First-principles data

Formula	Space group	System	Method	Remark	Result	experiment
hcp thallium	-	-	PBEsol	-	lattice parameter a 3.468 Å; cell length c 5.494 Å	a = 3.457, c = 5.525 Å (293 K)
180° wall between polar domains on the (101̄0) plane of wurtzite Al₀.₈₃₃Yb₀.₁₆₇N	-	IDB*-type inversion domain wall (zigzag), one random occupation of a 216-site cell	r2SCAN+rVV10	-	monodomain lattice parameter a 3.212 Å; lattice parameter c of a single domain 5.061 Å	-
polar o-Hf₀.₅Zr₀.₅O₂ with 3.12% of the cations replaced by Pb and 1.56% of the O sites left vacant as compensation	-	fully relaxed, single Zr₁₆Hf₁₅PbO₆₃ SQS	PBEsol	not checked against measurements	lattice parameter a 5.258 Å; b-axis length 5.032 Å; cell length c 5.075 Å	-
NbRh	Pmma	-	r²SCAN	the lattice has imaginary phonons at 295 K in one or more functionals	lattice parameter a 13.6829 Å; b-axis length 2.8442 Å; cell length c 4.8262 Å	-
layered hexagonal phase of GaN with a scandium cation fraction of 8.33%, constrained to stay flat	-	epitaxial constraint: wurtzite-phase (0001), biaxial strain -1%, single quasirandom configuration, Ga₄₄Sc₄N₄₈	LDA	not checked against measurements	lattice parameter a 3.148 Å; cell length c 5.090 Å	-
rutile TiO2 with 1 Al for Ti and 1 interstitial H in 8 formula units	-	lowest arrangement found, (101) film clamped to the lattice of IrO2, space group P1, the ideal rutile cell's axes	r2SCAN+rVV10	not checked against measurements; for one orientation of the dopants	lattice parameter a 4.679 Å; cell length b 4.417 Å; unit-cell dimension c 2.949 Å; volume per formula unit 30.47 Å3; largest deviation of α, β or γ from 90° 0.7 deg	-
Hf₃Ni₂Si₃	Cmcm	a is the shortest and c the longest lattice vector	r²SCAN	-	lattice parameter a 3.823 Å; b-axis length 9.806 Å; cell length c 12.852 Å	a = 3.831, b = 9.862, c = 13.003 Å (diffraction, on the paper's own axes)
layered hexagonal phase of GaN with an ytterbium cation fraction of 25%, constrained to stay flat	-	fully relaxed, single Ga₃₆Yb₁₂N₄₈ SQS	r²SCAN	not checked against measurements	lattice parameter a 3.465 Å; cell length c 4.737 Å	-
Sr₃Sn₅	Cmcm	cell setting with b < a < c	r²SCAN	-	lattice parameter a 10.731 Å; b-axis length 8.675 Å; cell length c 10.922 Å	a = 10.61, b = 8.557, c = 10.892 Å (on the paper's own axes)
rock salt Al0.75Sc0.25N with Zn on 8.33% of the cation sites and O on 8.33% of the anion sites	-	stress-free, one quasi-random Al32Sc12Zn4N44O4 cell	r2SCAN+rVV10	not checked against measurements	lattice parameter a 4.189 Å	-
polar orthorhombic (Pca21) ZrO2 with Gd on 6.25% of the cation sites, Sc on 6.25% of the cation sites and compensating vacancies on 3.12% of the O sites	-	stress-free, one quasi-random Zr28Gd2Sc2O62 cell	LDA	not checked against measurements; a more distorted form of the stress-free polar phase is lower	lattice parameter a 5.206 Å; b-axis length 5.033 Å; cell length c 5.075 Å	-
wurtzite Al0.67Sc0.33N with Si on 6.25% of the cation sites and compensating vacancies on 2.08% of the cation sites	-	stress-free, one quasi-random Al28Sc16Si3N48 cell	LDA	not checked against measurements	lattice parameter a 3.230 Å; cell length c 4.947 Å	-
polar orthorhombic (space group No. 29) Hf₀.₅Zr₀.₅O₂ with Si on 3.12% of cation sites and uncompensated V_O on 1.56% of the O sublattice	-	fully relaxed, single Zr₁₆Hf₁₅SiO₆₃ SQS	PBEsol	not checked against measurements	lattice parameter a 5.247 Å; b-axis length 5.024 Å; cell length c 5.062 Å	-
Ruddlesden-Popper Ba3Ti2O7	-	(001) film at -2% biaxial strain, space group I4/mmm, the ideal Ruddlesden-Popper cell's axes a ≤ b	LDA	not checked against measurements	lattice parameter a 3.868 Å; cell length b 3.868 Å; unit-cell dimension c 21.274 Å; volume per formula unit 159.16 Å3; average bond angle at the anions bridging octahedra 179.5 deg	-
layered hexagonal (held flat) Ga0.75Sc0.25N with B on 8.33% of the cation sites	-	stress-free, one quasi-random Ga32Sc12B4N48 cell	r2SCAN+rVV10	not checked against measurements	lattice parameter a 3.332 Å; cell length c 4.736 Å	-
wurtzite AlN doped with 33.3% In on the cation sites	-	fully relaxed, single Al₃₂In₁₆N₄₈ SQS	r2SCAN+rVV10	not checked against measurements	lattice parameter a 3.242 Å; cell length c 5.225 Å	-